Q: What does PET-MAD-S 1.6 (machine-learned potential) give for MnP-type ZrTe (Pnma) (+0.5% uniaxial strain along [100])?
A: The cell volume per atom is 25 Å^3/atom.
Measurements on unstrained ZrTe (Pnma) find a volume of 24.20 Å³/atom (293 K, diffraction).

Task: estimate the GGA-PBEsol result for In$_3$Ga$_2$AlP$_6$ (Cm).
Answer: hole effective mass (harmonic mean over directions) 0.236 m0

Task: estimate the GGA-PBEsol result for Nb4CN3 (Cmmm) (+1.12% shear strain between [001] and [010]).
Answer: calculated E$_g$ 0.0 eV

Q: What does GGA-PBE give for Li$_2$Al$_2$SiGe$_3$O$_{12}$ (P1) (+0.8% uniaxial deformation along [100])?
A: The cell volume per atom is 11 Å^3/atom.